Task: estimate the r2SCAN meta-GGA result for ZrTaN3 [Ibca, no. 73].
Answer: volume per atom 12.3 Å^3/atom

Task: estimate the r2SCAN meta-GGA result for LiNbO3-type gallium ferrite.
Answer: volume per atom 9.8 Å^3/atom

Task: estimate the r2SCAN meta-GGA result for HfZnAl [Imma, no. 74].
Answer: volume per atom 16.5 Å^3/atom

Q: What does r2SCAN meta-GGA give for Ho6CoBi2 [P-62m, no. 189]?
A: The volume per atom is 27.1 Å^3/atom.

Task: estimate the r2SCAN meta-GGA result for AgCrTiS4 [I2_12_12_1, no. 24].
Answer: volume per atom 19.2 Å^3/atom

Task: estimate the r2SCAN+U+rVV10 result for FeOBr [Pmmn].
Answer: volume per atom 18.0 Å^3/atom

Q: What does r2SCAN+U give for CaV2O5 [Pmmn, no. 59]?
A: The volume per atom is 12.5 Å^3/atom.

In the lab, SmCuP2 (I4/mmm) shows a volume of 17.90 Å³/atom (diffraction).
Q: What does r2SCAN meta-GGA give for SmCuP2 [I4/mmm]?
A: The volume per atom is 17.6 Å^3/atom.

Task: estimate the r2SCAN meta-GGA result for CaW3O9 [P2_1/m, no. 11].
Answer: volume per atom 12.7 Å^3/atom

Q: What does r2SCANh give for ZnV3O7 [Pnma, no. 62]?
A: The volume per atom is 12.1 Å^3/atom.

Q: What does HSE06 hybrid DFT give for CuB4O7 [Cmcm]?
A: The volume per atom is 7.4 Å^3/atom.

Task: estimate the r2SCAN meta-GGA result for Li4MnFe3(BO3)4 [P1, no. 1].
Answer: volume per atom 9.6 Å^3/atom

Task: estimate the r2SCAN meta-GGA result for Li4WO5 [I4, no. 79].
Answer: volume per atom 8.8 Å^3/atom

Task: estimate the r2SCAN meta-GGA result for NdFeRu [Imma].
Answer: volume per atom 18.1 Å^3/atom

Experiment gives NiTa2O6 (P42/mnm) a volume of 11.33 Å³/atom (diffraction).
Q: What does r2SCAN meta-GGA give for trirutile-type nickel tantalate?
A: The volume per atom is 11.3 Å^3/atom.

Q: What does r2SCAN+U give for Li2Ni3RhO8 [C2/m]?
A: The volume per atom is 9.8 Å^3/atom.

Task: estimate the r2SCAN+rVV10 result for InAsSe [Pnma].
Answer: volume per atom 26.8 Å^3/atom

Task: estimate the r2SCAN meta-GGA result for TlCu2Se2S [Cmc2_1, no. 36].
Answer: volume per atom 22.5 Å^3/atom

Task: estimate the r2SCAN meta-GGA result for K2BH4 [P2_1/m, no. 11].
Answer: volume per atom 21.2 Å^3/atom

Q: What does r2SCAN meta-GGA give for CaScMn4Si4 [P4/mmm]?
A: The volume per atom is 16.5 Å^3/atom.

Task: estimate the r2SCAN meta-GGA result for Y3NiAlTe7 [P6_3, no. 173].
Answer: volume per atom 29.4 Å^3/atom

Q: What does r2SCAN meta-GGA give for ordered MgGeAs0.5P1.5 [C2, no. 5]?
A: The volume per atom is 22.7 Å^3/atom.

Task: estimate the r2SCAN meta-GGA result for Y3Ni2Si2 [Immm, no. 71].
Answer: volume per atom 20.1 Å^3/atom

Task: estimate the r2SCAN meta-GGA result for Rb2Mn3S4 [Ibam, no. 72].
Answer: volume per atom 24.7 Å^3/atom

Q: What does r2SCAN meta-GGA give for Zr6Ru7Ga16 [Fm-3m, no. 225]?
A: The volume per atom is 16.1 Å^3/atom.

Q: What does rev-vdW-DF2 give for As2Se2S [C2/m, no. 12]?
A: The volume per atom is 23.0 Å^3/atom.

Task: estimate the r2SCAN meta-GGA result for YFe8Al4 [I4/mmm, no. 139].
Answer: volume per atom 14.0 Å^3/atom

When PbAlO(BO3) (Pnma) is measured, the volume is 11.33 Å³/atom (diffraction).
Task: estimate the r2SCANh result for PbAlO(BO3) [Pnma, no. 62].
Answer: volume per atom 11.5 Å^3/atom

Task: estimate the r2SCAN meta-GGA result for skutterudite-type NiSb3.
Answer: volume per atom 24.2 Å^3/atom

Task: estimate the r2SCAN meta-GGA result for BaMg2P2 [P-3m1].
Answer: volume per atom 25.1 Å^3/atom

Task: estimate the r2SCAN+U+rVV10 result for Cu5FeO8 [F-43m, no. 216].
Answer: volume per atom 10.0 Å^3/atom

In experiments on BaY2ZnO5 (Pnma), the volume is 13.81 Å³/atom (diffraction).
Q: What does r2SCAN meta-GGA give for BaY2ZnO5 [Pnma, no. 62]?
A: The volume per atom is 13.8 Å^3/atom.